Computed values

Compound & Symmetry & measured & Functional & Result \\
\hline
Ta$_{6}$SnSb & Pm$\bar{3}$ & - & MS2 & mean atomic volume 18.1 Å3/atom \\
B2 cobalt aluminide & Pm$\bar{3}$m & Debye temperature 630 K (calorimetric, adiabatic low-temperature calorimetry) & PET-OMAD-S (machine-learned potential) & ν$_{H}$ 0.238; longitudinal sound speed in the polycrystalline material 7.237 km s⁻¹; speed of sound (shear waves, polycrystal) 4.244 km s⁻¹; θ$_{D}$ from elastic constants 625.3 K \\